{"compound": "RhSnTe", "space_group": "P21/c", "system": "+3% biaxial strain in the (010) plane", "method": "MACE-MPA-0 (machine-learned potential)", "average volume per atom [Å³/atom]": 24}
{"compound": "NiSi₂P₃", "space_group": "Imm2, #44", "system": "uniaxial [001] strain of -3%", "method": "DFT (PBEsol)", "average volume per atom [Å³/atom]": 17}
{"compound": "Au₃Ba₆Sb₂As", "space_group": "C2/m, #12", "system": "ordered, space group Immm", "method": "PET-OMat-S (machine-learned potential)", "average volume per atom [Å³/atom]": 35}
{"compound": "Mg2ZnAl2", "space_group": "P2/m", "method": "PET-MAD-S 1.6 (machine-learned potential)", "remark": "doubtful", "average volume per atom [Å³/atom]": 18}
{"compound": "In₂CaTe₄", "space_group": "I422, #97", "system": "-4.5% biaxial strain parallel to (001)", "method": "HSE06 hybrid DFT", "average volume per atom [Å³/atom]": 32}
{"compound": "ordered ReS₁.₂₅Se₀.₅Te₀.₂₅", "space_group": "P3m1, #156", "method": "r2SCAN+D3(BJ)", "average volume per atom [Å³/atom]": 19}
{"compound": "hexagonal trilithium antimonide", "space_group": "P6₃/mmc, #194", "method": "PET-MAD-S 1.6 (machine-learned potential)", "average volume per atom [Å³/atom]": 20, "expt.": "volume = 19.88 Å³/atom (diffraction)"}
{"compound": "Al₃In₄As₄P₃", "space_group": "R3m, #160", "system": "at a pressure of 3 GPa", "method": "DFT (PBEsol)", "average volume per atom [Å³/atom]": 24}
{"compound": "LiNbO3-type ZnSnO3", "space_group": "R3c", "method": "BEEF-vdW", "average volume per atom [Å³/atom]": 12}
{"compound": "ordered Hf₀.₅Zr₀.₅O₂", "space_group": "I4₁/a, #88", "method": "DFT (PBEsol)", "average volume per atom [Å³/atom]": 11}
{"compound": "Sn5S7", "space_group": "P-3m1", "system": "-0.8% biaxial strain in the (0001) plane", "method": "rev-vdW-DF2", "average volume per atom [Å³/atom]": 23}
{"compound": "LiRbGeF₆", "space_group": "P312, #149", "system": "+1% biaxial strain parallel to (112̄0)", "method": "PBEsol+D3", "average volume per atom [Å³/atom]": 15}
{"compound": "RuMoV₆", "space_group": "P4/mmm, #123", "method": "SevenNet-0 (machine-learned potential)", "average volume per atom [Å³/atom]": 14}
{"compound": "Ga₂GeO₅", "space_group": "Pnnm, #58", "system": "at a pressure of 10 GPa", "method": "GFN1-xTB (tight binding)", "average volume per atom [Å³/atom]": 12}
{"compound": "Hf2AlO", "space_group": "P63/mmc", "method": "HSE06 hybrid DFT", "average volume per atom [Å³/atom]": 15}
{"compound": "CoCr", "space_group": "Pnma, #62", "system": "at a pressure of 20 GPa", "method": "r2SCAN meta-GGA", "average volume per atom [Å³/atom]": 10}